Calculated properties

Compound & Symmetry & System & Functional & Remark & Result & experimental value \\
\hline
PdPtSe$_2$S$_2$ & P$\bar{1}$, #2 & isolated sheet, 1L nanosheet & HSE06@PBE & - & computed minimum vertical band gap 2.259 eV & - \\
3R-molybdenum(IV) sulfide & - & isolated sheet, number of layers: 3 & PET-OMat-S+D3(BJ) (machine-learned potential) & - & cleavage energy E$_{cl}$ 0.50 J m⁻² & - \\
Si$_3$GeSn$_2$ & Imm2, #44 & (100) surface, H-terminated 8.2 Å slab & PBEsol & - & IP 4.49 eV & - \\
Al$_5$InAs$_4$Sb$_2$ & C222, #21 & - & SevenNet-l3i5 (machine-learned potential) & - & bulk modulus B$_0$ 58 GPa & - \\
stishovite (SiO2) & P42/mnm & (100) surface, 8.4 Å film & PBEsol & - & mean nearest-neighbor separation 1.735 Å; vertical distance between the film's topmost and bottommost nuclei 8.091 Å; minimum interatomic distance 1.692 Å & - \\
gallium monotelluride & R3m, #160 & isolated sheet, number of layers: 4 & HSE06@PBE & - & computed minimum vertical band gap 1.399 eV & GaTe (P63/mmc): smallest direct gap = 1.45 eV (film, optical transmission) \\
Ga2AlP2As & Cm & (010) surface, 5.9 Å film & PBEsol & - & mean nearest-neighbor separation 2.357 Å; vertical distance between the film's topmost and bottommost nuclei 4.478 Å; minimum interatomic distance 2.322 Å & - \\
In$_3$P$_2$As & P3m1, #156 & (11$\bar{2}$0) surface, 8.5 Å thick layer & r2SCAN & - & electron affinity χ 3.89 eV & - \\
NbMoN$_2$ & P3m1, #156 & neutral missing N atom (site 1 of 4), 32-atom supercell, referenced to the pure elements & r2SCAN & doubtful: it includes the strain energy of another functional's geometry & defect formation energy 1.94 eV & - \\
Janus SnSSe & - & isolated sheet, number of layers: 3 & r2SCAN+D3(BJ) & doubtful & IP 6.68 eV & - \\
SrLaPd$_4$As$_4$ & C2/m, #12 & (010) surface, 4.3 Å thick layer & PBE & - & mean density of states in a window of roughly ±0.2 eV centred on E$_F$ 0.405 states/eV per atom & - \\
MgPb & R$\bar{3}$m, #166 & (11$\bar{2}$0) surface, 3.6 Å thick layer & PBEsol & - & computed bandgap 0.00 eV & - \\